Simulation summary

When La2CoNiO6 (R-3) is calculated with DFT-r2SCAN, the a-axis lattice constant is 5.478 Å, the cell parameter along the c axis is 13.10 Å, the calculated density is 7.193 g/cm3, the average nearest-neighbor distance ⟨dNN⟩ is 2.013 Å, the distance from cobalt to the closest atom in its first coordination shell is 1.896 Å and the distance from Co to its farthest first-shell neighbor is 1.896 Å. We ran r²SCAN+D3(BJ) on rhombohedral Ga₂TeS (R3m) (P = 4 GPa) and found that its a-axis lattice constant is 3.767 Å, its cell parameter along the c axis is 22.92 Å, its calculated density is 5.289 g/cm3, its average nearest-neighbor distance ⟨dNN⟩ is 2.424 Å, its distance from sulfur to the closest atom in its first coordination shell is 2.377 Å and its distance from S to its farthest first-shell neighbor is 2.377 Å. We ran DFT-r2SCAN on tetragonal Fe₃Co₄Ge (P4/mmm) (P = 2 GPa) and found that its a-axis lattice constant is 4.014 Å, its cell parameter along the c axis is 5.686 Å, its calculated density is 8.627 g/cm3, its average nearest-neighbor distance ⟨dNN⟩ is 2.452 Å, its distance from iron to the closest atom in its first coordination shell is 2.445 Å and its distance from Fe to its farthest first-shell neighbor is 2.474 Å. We ran DFT-r2SCAN on monoclinic Cd₄Hg₂S₃TeSe₂ (Cm) and found that its a-axis lattice constant is 22.34 Å, its length of lattice vector b is 4.314 Å, its cell parameter along the c axis is 7.036 Å, its calculated density is 6.039 g/cm3, its average nearest-neighbor distance ⟨dNN⟩ is 2.588 Å and its lattice parameter β (conventional cell) is 90.09 °. We ran r²SCAN+rVV10 on orthorhombic germanium monosulfide (uniaxial strain ε = +1.6% along [001]) and found that its a-axis lattice constant is 10.57 Å, its length of lattice vector b is 3.586 Å, its cell parameter along the c axis is 4.491 Å, its calculated density is 4.084 g/cm3, its average nearest-neighbor distance ⟨dNN⟩ is 2.419 Å and its distance from sulfur to the closest atom in its first coordination shell is 2.419 Å. In the lab, GeS (Pnma) shows a = 10.47, b = 3.641, c = 4.297 Å (diffraction, on the paper's own axes). In the lab, unstrained GeS (Pnma) shows a density of 4.24 g/cm³ (single crystal, 298 K). When rhombohedral BeZnSe₂ (R3m) is calculated with DFT-r2SCAN, the a-axis lattice constant is 3.832 Å, the cell parameter along the c axis is 18.85 Å, the calculated density is 4.830 g/cm3, the average nearest-neighbor distance ⟨dNN⟩ is 2.290 Å, the distance from zinc to the closest atom in its first coordination shell is 2.402 Å and the distance from Zn to its farthest first-shell neighbor is 2.438 Å. When monoclinic sodium hydrogen selenide (Cc) is calculated with DFT-r2SCAN, the a-axis lattice constant is 6.169 Å, the length of lattice vector b is 6.458 Å, the cell parameter along the c axis is 7.544 Å, the calculated density is 2.279 g/cm3, the average nearest-neighbor distance ⟨dNN⟩ is 1.953 Å and the mean Na–neighbor distance (12 nearest neighbors) is 3.364 Å. We ran DFT-r2SCAN on monoclinic KNa₂POS₃ (Cm) (P = 1.5 GPa) and found that its a-axis lattice constant is 7.591 Å, its length of lattice vector b is 9.520 Å, its cell parameter along the c axis is 5.674 Å, its calculated density is 2.283 g/cm3, its average nearest-neighbor distance ⟨dNN⟩ is 2.094 Å and its distance from phosphorus to the closest atom in its first coordination shell is 1.531 Å. When monoclinic hafnium oxide (+1% (010) biaxial strain) is calculated with DFT-r2SCAN, the a-axis lattice constant is 5.144 Å, the length of lattice vector b is 5.114 Å, the cell parameter along the c axis is 5.322 Å, the calculated density is 10.12 g/cm3, the average nearest-neighbor distance ⟨dNN⟩ is 2.064 Å and the distance from hafnium to the closest atom in its first coordination shell is 2.029 Å. Measurements on HfO2 (P21/c) find a = 5.116, b = 5.172, c = 5.295 Å (on the paper's own axes). Measurements on unstrained HfO2 (monoclinic, baddeleyite type, P21/c) find a density of 10.108 g/cm³ (298 K, X-ray density). We ran DFT-r2SCAN on trigonal NaLi₂AcP₂ (P3̄m1) (-3% (0001) biaxial strain) and found that its a-axis lattice constant is 4.275 Å, its cell parameter along the c axis is 7.372 Å, its calculated density is 4.638 g/cm3, its average nearest-neighbor distance ⟨dNN⟩ is 2.676 Å, its distance from phosphorus to the closest atom in its first coordination shell is 2.557 Å and its distance from P to its farthest first-shell neighbor is 3.134 Å. We ran DFT-HSE06 on rhombohedral Mg₂Cd₂S₃Se (R3m) and found that its a-axis lattice constant is 4.128 Å, its cell parameter along the c axis is 40.51 Å, its calculated density is 3.737 g/cm3 and its average nearest-neighbor distance ⟨dNN⟩ is 2.504 Å. We ran DFT-HSE06 on monoclinic BaSrBi₂O₂Se₃ (Cm) and found that its a-axis lattice constant is 13.88 Å, its length of lattice vector b is 4.147 Å, its cell parameter along the c axis is 9.769 Å, its calculated density is 6.488 g/cm3, its average nearest-neighbor distance ⟨dNN⟩ is 2.460 Å and its lattice parameter β (conventional cell) is 123.9 °. We ran DFT-r2SCAN on orthorhombic Ga₂AlP₂As (Imm2) and found that its a-axis lattice constant is 3.909 Å, its length of lattice vector b is 11.73 Å, its cell parameter along the c axis is 5.529 Å, its calculated density is 3.973 g/cm3 and its average nearest-neighbor distance ⟨dNN⟩ is 2.376 Å. When monoclinic HfTaPt₁₀ (C2/m) (-1% (001) biaxial strain) is calculated with DFT-r2SCAN, the a-axis lattice constant is 7.817 Å, the length of lattice vector b is 7.961 Å, the cell parameter along the c axis is 6.322 Å, the calculated density is 20.50 g/cm3, the average nearest-neighbor distance ⟨dNN⟩ is 2.744 Å and the distance from platinum to the closest atom in its first coordination shell is 2.712 Å. When tetragonal CaRu₂GeAs (I4mm) is calculated with DFT-r2SCAN, the a-axis lattice constant is 4.218 Å, the cell parameter along the c axis is 10.10 Å, the calculated density is 7.202 g/cm3, the average nearest-neighbor distance ⟨dNN⟩ is 2.585 Å, the distance from germanium to the closest atom in its first coordination shell is 2.424 Å and the distance from Ge to its farthest first-shell neighbor is 2.690 Å. When orthorhombic cuprous chromite (Cmcm) (P = 3 GPa) is calculated with DFT-PBEsol, the a-axis lattice constant is 2.934 Å, the length of lattice vector b is 4.854 Å, the cell parameter along the c axis is 11.51 Å, the calculated density is 5.981 g/cm3, the average nearest-neighbor distance ⟨dNN⟩ is 1.861 Å and the distance from oxygen to the closest atom in its first coordination shell is 1.829 Å. When monoclinic ScBrI₂ (Cm) is calculated with r²SCAN+D3(BJ), the a-axis lattice constant is 13.96 Å, the length of lattice vector b is 4.406 Å, the cell parameter along the c axis is 6.159 Å, the calculated density is 3.674 g/cm3, the average nearest-neighbor distance ⟨dNN⟩ is 2.576 Å and the mean nearest-neighbour (NN) separation for bromine is 2.419 Å. We ran DFT-r2SCAN on HfTi3Si2C6 (P3m1) and found that its a-axis lattice constant is 3.286 Å, its cell parameter along the c axis is 16.18 Å, its calculated density is 4.941 g/cm3, its average nearest-neighbor distance ⟨dNN⟩ is 1.972 Å, its distance from hafnium to the closest atom in its first coordination shell is 2.090 Å and its distance from Hf to its farthest first-shell neighbor is 2.206 Å. We ran DFT-r2SCAN on tetragonal NbSbP₂O₁₀ (P4mm) (+1.6% (001) biaxial strain) and found that its a-axis lattice constant is 6.544 Å, its cell parameter along the c axis is 3.906 Å, its calculated density is 4.334 g/cm3, its average nearest-neighbor distance ⟨dNN⟩ is 1.631 Å, its distance from niobium to the closest atom in its first coordination shell is 1.782 Å and its distance from Nb to its farthest first-shell neighbor is 2.125 Å. When orthorhombic ZnVAlO₄ (Imma) is calculated with DFT-r2SCAN, the a-axis lattice constant is 5.721 Å, the length of lattice vector b is 5.822 Å, the cell parameter along the c axis is 8.432 Å, the calculated density is 4.903 g/cm3, the average nearest-neighbor distance ⟨dNN⟩ is 1.934 Å and the mean Zn–neighbor distance (4 nearest neighbors) is 1.972 Å. We ran HSE06+D3 on hexagonal fluorine (P6₃/m) (remark: doubtful: two programs disagree under rVV10) and found that its a-axis lattice constant is 8.802 Å, its cell parameter along the c axis is 3.138 Å, its average nearest-neighbor distance ⟨dNN⟩ is 1.389 Å, its distance from fluorine to the closest atom in its first coordination shell is 1.389 Å and its distance from F to its farthest first-shell neighbor is 1.389 Å. When tetragonal Cu₃AlS₄ (I4̄2m) is calculated with DFT-r2SCAN, the a-axis lattice constant is 5.207 Å, the cell parameter along the c axis is 10.56 Å, the calculated density is 4.011 g/cm3 and the average nearest-neighbor distance ⟨dNN⟩ is 2.265 Å. When triclinic Mg₄Si₃GeN₈ (P1) (uniaxial strain ε = +1.2% along [010]) is calculated with DFT-r2SCAN, the a-axis lattice constant is 5.023 Å, the length of lattice vector b is 5.391 Å, the cell parameter along the c axis is 6.461 Å, the calculated density is 3.475 g/cm3, the average nearest-neighbor distance ⟨dNN⟩ is 1.832 Å and the distance from silicon to the closest atom in its first coordination shell is 1.736 Å. We ran r²SCAN+D3(BJ) on trigonal Mo₃S₃Se₂Te (P3m1) and found that its a-axis lattice constant is 3.273 Å, its cell parameter along the c axis is 19.25 Å, its calculated density is 6.227 g/cm3, its average nearest-neighbor distance ⟨dNN⟩ is 2.482 Å, its distance from sulfur to the closest atom in its first coordination shell is 2.406 Å and its distance from S to its farthest first-shell neighbor is 2.427 Å. When monoclinic tellurium disulfide (C2) is calculated with r²SCAN+D3(BJ) (remark: doubtful: two programs disagree under rev-vdW-DF2), the a-axis lattice constant is 7.918 Å, the length of lattice vector b is 4.184 Å and the average nearest-neighbor distance ⟨dNN⟩ is 2.201 Å. When triclinic CsKSb₂SSe₃ (P1) (-1.5% (001) biaxial strain) is calculated with DFT-r2SCAN, the a-axis lattice constant is 6.823 Å, the length of lattice vector b is 6.863 Å, the cell parameter along the c axis is 7.149 Å, the calculated density is 3.936 g/cm3, the average nearest-neighbor distance ⟨dNN⟩ is 2.746 Å and the distance from cesium to the closest atom in its first coordination shell is 3.488 Å. We ran DFT-r2SCAN on AlB3As4 (R3m) (at 8 GPa) and found that its a-axis lattice constant is 3.446 Å, its cell parameter along the c axis is 34.71 Å, its calculated density is 5.013 g/cm3, its average nearest-neighbor distance ⟨dNN⟩ is 2.074 Å, its distance from boron to the closest atom in its first coordination shell is 2.034 Å and its distance from B to its farthest first-shell neighbor is 2.096 Å. When Nb6Pt3CuNi2 (C2/m) is calculated with DFT-r2SCAN, the a-axis lattice constant is 9.763 Å, the length of lattice vector b is 5.503 Å, the cell parameter along the c axis is 6.828 Å, the calculated density is 11.99 g/cm3, the average nearest-neighbor distance ⟨dNN⟩ is 2.742 Å and the lattice parameter β (conventional cell) is 91.78 °. We ran DFT-r2SCAN on TaNbAsP (Imm2) and found that its a-axis lattice constant is 3.365 Å, its length of lattice vector b is 3.413 Å, its cell parameter along the c axis is 11.59 Å, its calculated density is 9.476 g/cm3 and its average nearest-neighbor distance ⟨dNN⟩ is 2.558 Å. We ran DFT-r2SCAN on VPt (P4/mmm) and found that its a-axis lattice constant is 2.685 Å, its cell parameter along the c axis is 3.886 Å, its calculated density is 14.59 g/cm3 and its average nearest-neighbor distance ⟨dNN⟩ is 2.685 Å. As measured, it has a = 2.694, c = 3.88 Å (diffraction). When CNH6F (R3m) is calculated with r²SCAN+D3(BJ), the a-axis lattice constant is 4.416 Å, the calculated density is 1.156 g/cm3 and the average nearest-neighbor distance ⟨dNN⟩ is 1.127 Å. We ran DFT-r2SCAN on delafossite CuInO2 (R-3m) (-0.5% uniaxial strain along [0001]) and found that its a-axis lattice constant is 3.318 Å, its cell parameter along the c axis is 17.30 Å, its calculated density is 6.354 g/cm3, its average nearest-neighbor distance ⟨dNN⟩ is 1.919 Å, its distance from indium to the closest atom in its first coordination shell is 2.186 Å and its distance from In to its farthest first-shell neighbor is 2.186 Å. As measured, unstrained CuInO2 (delafossite, R-3m) has a = 3.292, c = 17.388 Å.